First-principles data

At the r²SCAN level, monoclinic Sr$_{2}$Bi$_{2}$NiMnGe$_{2}$O$_{12}$ (space group Cc) shows a bulk modulus K of 140 GPa. At the r2SCAN+rVV10 level, CoBr2 (space group Pnnm) shows a bulk modulus K of 46 GPa. Experimentally, CoBr2 (P-3m1) has a bulk modulus of 24.9 GPa. At the r²SCAN level, Sc2AsP (space group R-3m) shows a bulk modulus K of 97 GPa. According to r²SCAN, orthorhombic HfPtGe (space group Pnma) has a bulk modulus K of 190 GPa. At the r²SCAN level, YThFe2Rh2GeSi3 (space group P4mm) shows a bulk modulus K of 144 GPa. At the r2SCAN+rVV10 level, cubic Cs$_{3}$RbPb$_{2}$Sn$_{2}$ (space group P23) shows a bulk modulus K of 12 GPa. According to r²SCAN, monoclinic V$_{8}$GaC$_{4}$ (space group C2/m) has a bulk modulus K of 216 GPa. At the r2SCAN+U level, MnFe3O2(PO4)2 (space group P21/c) shows a bulk modulus K of 138 GPa. At the r²SCAN level, tetragonal V$_{12}$Fe$_{5}$B$_{2}$ (space group P4/mbm) shows a bulk modulus K of 173 GPa. According to r²SCAN, HfFeP (space group P-62m) has a bulk modulus K of 185 GPa. According to r2SCAN+rVV10, GeSe (space group R-3m) has a bulk modulus K of 33 GPa. In experiments on GeSe (Pnma), the bulk modulus is 37.9 GPa. According to r²SCAN, double perovskite Ba$_{2}$ScSbO$_{6}$ has a bulk modulus K of 154 GPa. At the r²SCAN level, cubic Sc$_{4}$Pt$_{4}$BiSb$_{3}$ (space group P$\bar{4}$3m) shows a bulk modulus K of 120 GPa. At the r²SCAN level, tetragonal SrCoRh (space group P4/nmm) shows a bulk modulus K of 51 GPa. At the r²SCAN level, orthorhombic MnCoAl$_{2}$ (space group Cmcm) shows a bulk modulus K of 118 GPa. At the r2SCAN+rVV10 level, orthorhombic NiN$_{2}$O$_{2}$F$_{4}$ (space group Pnnm) shows a bulk modulus K of 45 GPa.